* freestanding (001)-oriented HfO<sub>2</sub> thin film 6 cation layers thick, cut from the ferroelectric orthorhombic Pca2_1 phase, 26 Å² surface cell with 2 F⁻ attached to the positive face and F on 2 of the negative face's O sites, polar along [001], faces identified by polarization as cut: LDA on r2SCAN+rVV10 geometries (remark: not checked against measurements) energy of the crystal that it was cut from relative to the bulk monoclinic (P21/c) phase 48.6 meV per cation
* Pd<sub>2</sub>Be (space group I4/mmm): RPBE lattice constant a 2.797 Å, lattice constant c 9.943 Å; vs measured: a = 2.75, c = 9.715 Å (295 K, powder X-ray diffraction)
* AlHCl<sub>2</sub>* dissociation to AlHCl* + Cl* at the (0001) surface of cobalt: RPBE//rev-vdW-DF2 (remark: the path may not begin at the reactant's pose; the top lies below the separated reactants or products) energy of the transition state relative to the gas-phase reactant -0.59 eV
* clean Ru(0001) surface, (1-ethyl-1,4-cyclohexadiene)(ethylbenzene)ruthenium adsorbed on a full inhibitor layer of butanal (bound by butanal → C4H7O* + ½ H2; 3.8 per nm²), A = 1.57 nm² per cell: transition-state theory on r2SCAN+rVV10 (remark: not checked against measurements; with estimated vibrations) Arrhenius activation energy of molecular desorption (250 °C) 0.80 eV, log10 of the prefactor of molecular desorption in s⁻¹ (250 °C) 19.1, log10 of the rate constant of molecular desorption in s⁻¹ (150 °C) 9.5, log10 of the rate constant of molecular desorption in s⁻¹ (250 °C) 11.4, log10 of the rate constant of molecular desorption in s⁻¹ (350 °C) 12.6